Q: What does r2SCAN+rVV10 give for Rb2CdZnH2Te2 (P2_1/m, no. 11)?
A: The magnetization M is 0.00 μB/atom.

Task: estimate the HSE06+D3 result for W3O8(SO4) (P1, no. 1).
Answer: magnetization M 0.00 μB/atom

Q: What does r2SCAN meta-GGA give for TlNbTeO6 (Ima2, no. 46)?
A: The magnetization M is 0.00 μB/atom.

Task: estimate the r2SCAN meta-GGA result for Ba4Sc3O8 (I4/mmm).
Answer: magnetization M 0.00 μB/atom

Q: What does r2SCAN meta-GGA give for Mn3Co20B6 (Fm-3m)?
A: The magnetization M is 1.30 μB/atom.
Measurements on Mn3Co20B6 (alloy, Fm-3m) find a saturation moment per atom of 0.6931 μB (6 K, SQUID magnetometry).

Q: What does r2SCAN+rVV10 give for yttrium(III) selenide (Pnma, no. 62)?
A: The magnetization M is 0.00 μB/atom.

Task: estimate the r2SCAN meta-GGA result for intermetallic Ni5Pt3 (R-3m, no. 166) (remark: the magnetic order is undecided).
Answer: magnetization M 0.65 μB/atom

Task: estimate the r2SCAN meta-GGA result for the barium carbide Ba2C3 (C2/m, no. 12).
Answer: magnetization M 0.00 μB/atom

Q: What does r2SCAN meta-GGA give for orthorhombic vanadium pentoxide (Pmmn, no. 59)?
A: The magnetization M is 0.00 μB/atom.

Q: What does HSE06+D3 give for TaIBr3 (C2/m)?
A: The magnetization M is 0.00 μB/atom.

Q: What does r2SCAN+U+rVV10 give for Lu2Cu2O5 (Pna21)?
A: The magnetization M is 0.00 μB/atom.

Q: What does r2SCAN meta-GGA give for HgMnTeO6 (P312, no. 149)?
A: The magnetization M is 0.00 μB/atom.

Task: estimate the r2SCAN+rVV10 result for AsTe3 (P-3, no. 147).
Answer: magnetization M 0.00 μB/atom

Task: estimate the r2SCAN meta-GGA result for the nickel thallium germanide Ni16TlGe15 (Pm, no. 6).
Answer: magnetization M 0.00 μB/atom

Q: What does r2SCAN+rVV10 give for NbS3 (P21/m)?
A: The magnetization M is 0.00 μB/atom.

Q: What does r2SCAN meta-GGA give for Na2Pd3Pt3GeSi3 (Cm, no. 8)?
A: The magnetization M is 0.00 μB/atom.

Q: What does r2SCAN meta-GGA give for intermetallic TiTc2 (I4/mmm, no. 139)?
A: The magnetization M is 0.00 μB/atom.

Q: What does vdW-DF-cx give for beta-gallium(II) sulfide (P6_3/mmc, no. 194)?
A: The magnetization M is 0.00 μB/atom.

Q: What does r2SCAN meta-GGA give for the barium zinc nitride Ba2ZnN2 (I4/mmm, no. 139)?
A: The magnetization M is 0.00 μB/atom.

Task: estimate the r2SCAN+rVV10 result for the barium lanthanum telluride BaLa5Te6 (P4/nmm, no. 129).
Answer: magnetization M 0.00 μB/atom

Task: estimate the r2SCAN meta-GGA result for intermetallic Zn2Al (P4/nmm, no. 129).
Answer: magnetization M 0.00 μB/atom

Task: estimate the r2SCAN meta-GGA result for SnSb2Te4 (R-3m, no. 166).
Answer: magnetization M 0.00 μB/atom

Q: What does r2SCAN+rVV10 give for indium nitride?
A: The magnetization M is 0.00 μB/atom.

Task: estimate the r2SCAN meta-GGA result for the lithium lutetium copper selenide LiLu2CuSe4 (Pmc2_1, no. 26).
Answer: magnetization M 0.00 μB/atom

Task: estimate the r2SCAN+rVV10 result for K6ZnAs2Te (R-3m, no. 166).
Answer: magnetization M 0.00 μB/atom

Q: What does r2SCAN meta-GGA give for ThRu (Pm-3m)?
A: The magnetization M is 0.00 μB/atom.

Q: What does r2SCAN meta-GGA give for intermetallic ThAu2Al2 (P4/nmm, no. 129)?
A: The magnetization M is 0.00 μB/atom.

Task: estimate the r2SCAN meta-GGA result for GdPaZr6O16 (P1) (remark: the magnetic order is undecided).
Answer: magnetization M 0.29 μB/atom

Q: What does r2SCAN meta-GGA give for aluminum sulfide (C2/m, no. 12)?
A: The magnetization M is 0.00 μB/atom.

Q: What does r2SCAN meta-GGA give for CdAl4P4Se (R3m, no. 160)?
A: The magnetization M is 0.00 μB/atom.

Q: What does r2SCAN meta-GGA give for AgPO3 (P21/c)?
A: The magnetization M is 0.00 μB/atom.

Q: What does r2SCAN meta-GGA give for the dysprosium nickel arsenide DyNi4As2 (P4_2/mnm, no. 136) (remark: 4f moments left out)?
A: The magnetization M is 0.00 μB/atom.